## CuMg2Ru in P4/mmm, +3% (110) biaxial strain
optB88-vdW results
atomic volume: 16.0 Å³/atom

## C14H10Br4FeS9 in P-1
BEEF-vdW results
atomic volume: 18.2 Å³/atom
expt.: volume 16.32 Å³/atom (296 K, diffraction)

## CGaHf2 in R3m
DFT-PBEsol results
atomic volume: 15.9 Å³/atom

## PSc5Te4 in Immm
hybrid DFT (HSE06) results
atomic volume: 23.8 Å³/atom